Calculated properties

crystal & symmetry & case & functional & remark & result & expt. \\
\hline
BrOTb & R3̄m, No. 166 & (0001) slab & r²SCAN+rVV10 & 4f levels left out & semilocal EA 4.91 eV; IE (semilocal DFT) 7.59 eV & - \\
Al₂CS & R3̄m, No. 166 & (0001) slab & r²SCAN+rVV10 & - & IE (semilocal DFT) 5.87 eV; semilocal EA 3.09 eV & - \\
N₂OTi₆ & Pnnm, No. 58 & (102) slab & r2SCAN meta-GGA & - & surface formation energy 2.5 J/m² & - \\
Mo₅Nb₅Si₆ & Cm, No. 8 & - & r2SCAN meta-GGA & - & mean energy for a set of vacant lattice sites 1.93 eV & - \\
sodium metagallate (NaGaO₂) & R3̄m, No. 166 & neutral vacant O site & HSE06 hybrid DFT & - & total magnetic moment change ΔM upon vacancy formation 0.00 Bohr magnetons & - \\
Al₂InP₃ & Cc, No. 9 & - & r2SCAN meta-GGA & - & ρ_calc 3.29 g cm⁻³; energy relative to the most stable decomposition products 3 meV atom⁻¹; cohesive energy per atom 3.92 eV per atom & - \\
As₁₅O₂₄Y & Pm, No. 6 & - & r²SCAN, without spin-orbit coupling, over all directions & - & average electron effective mass 1.45 m_0 & - \\
Ag₈In₈STe₁₅ & C2, No. 5 & - & HSEsol & - & net magnetization 0.0 μB per atom & - \\
Ta3Al2N & P4132 & - & DFT (PBEsol) & - & incompressibility 226 GPa & - \\
ScGa7N8 & Cm & - & r2SCAN meta-GGA & - & theoretical bandgap 2.6 eV & - \\
BaGa₃LaO₇ & Cmm2, No. 35 & - & HSE06 hybrid DFT & - & theoretical minimum direct energy gap 5.13 eV; theoretical band gap with SOC 5.11 eV; ρ_calc 5.48 g cm⁻³; energy relative to the most stable decomposition products -16 meV atom⁻¹ & - \\
KLaS₄Si & P2₁, No. 4 & - & r2SCAN meta-GGA & - & formation energy from the elements -1.7 eV per atom & - \\
BiZr & Cmcm, No. 63 & - & r2SCAN meta-GGA & - & formation energy from the elements -0.5 eV per atom & - \\
AsCu₃Te₄ & P4̄3m, No. 215 & (110) slab, slab: large & RPBE & - & adsorption energy of atomic chlorine at the GGA-RPBE level 0.10 eV & - \\
MnSiV₆ & Pm3̄, No. 200 & - & r2SCAN meta-GGA & - & net magnetization 0.0 μB per atom & - \\
Mn13Fe3 & Amm2 & - & r2SCAN meta-GGA & - & highest magnetic moment on any atom 3.62 Bohr magnetons; magnetisation μ0M 0.32 T; absolute spin polarisation at the Fermi level 18 % & - \\
Fe₄Rh₃ & C2/m, No. 12 & - & r2SCAN meta-GGA & - & highest magnetic moment on any atom 3.18 Bohr magnetons; magnetisation μ0M 1.93 T; absolute spin polarisation at the Fermi level 54 %; energy of the lowest non-ferromagnetic order relative to the ferromagnetic state 97 meV per magnetic atom & - \\
InTcZr₂ & Fm3̄m, No. 225 & - & r²SCAN+rVV10 & - & incompressibility 146 GPa & - \\
CaIn₃La₂ & P3̄m1, No. 164 & - & r²SCAN+rVV10 & - & incompressibility 49 GPa & - \\
CrGaO₃ & P2₁/m, No. 11 & (001) slab & r²SCAN+U+rVV10 & - & ionization potential 6.4 eV & - \\
Cu₇FeO₄₈Y₂₄ & P1̄, No. 2 & - & r²SCAN+U & - & average volume per atom 13 A^3/atom & - \\
ε-Cu3Sn & Pmmn & - & DFT (PBEsol) & - & modulus of rigidity (G) 46 GPa; Young modulus 123 GPa & shear modulus 41.69 GPa (293 K, from Young's modulus and Poisson's ratio measured in compression), Young's modulus 108.3 GPa (293 K, static compression test) \\
InPd₂Th₂ & P4/mbm, No. 127 & - & r2SCAN meta-GGA & - & formation energy from the elements -0.8 eV per atom & - \\
RhAs2 & P21/c & - & HSE06 hybrid DFT & - & theoretical bandgap 0.7 eV & optical gap 1.15 eV (300 K, direct) \\
In₄NiPr & Cmcm, No. 63 & - & r²SCAN+rVV10 & - & formation energy from the elements -0.5 eV per atom & - \\
O₇ScSi₂Y & C2, No. 5 & - & an optimally tuned hybrid (PBE-based, with a spin-orbit correction) & - & theoretical energy difference ΔEg between the smallest direct and fundamental band gaps using the optimally tuned (OT) hybrid 0.00 eV & - \\
Y10Sn3Sb3 & P-62m & - & r²SCAN+rVV10 & - & formation energy from the elements -1.0 eV per atom & - \\
C₄CoLu₃ & Immm, No. 71 & neutral vacant C site & r2SCAN meta-GGA & - & total magnetic moment change ΔM upon vacancy formation 0.58 Bohr magnetons & - \\
Hf₂SbSc & Cmcm, No. 63 & - & r²SCAN+rVV10 & - & ρ_calc 9.58 g cm⁻³; energy relative to the most stable decomposition products -33 meV atom⁻¹; cohesive energy per atom 5.71 eV per atom; density of states at the Fermi level 0.75 per eV per atom & - \\
Al₃O₇P & R3m, No. 160 & face: (1 1 0), atoms: as cut & a search for surface states (r²SCAN) & a learned potential puts a cut that couldn't be used 0.41 J/m² lower & theoretical combined extension of occupied and unoccupied surface states into the gap 5.12 eV; theoretical in-gap extent of occupied surface states above the bulk VBM 0.72 eV; theoretical band gap narrowing due to unoccupied surface states 4.40 eV & - \\
Sc(SeO3)Cl & Pnma & - & r²SCAN+rVV10 & - & modulus of rigidity (G) 28 GPa; Young modulus 73 GPa & - \\
Ag₅InY₁₂ & Immm, No. 71 & (103) slab & r2SCAN meta-GGA & - & surface formation energy 1.1 J/m² & - \\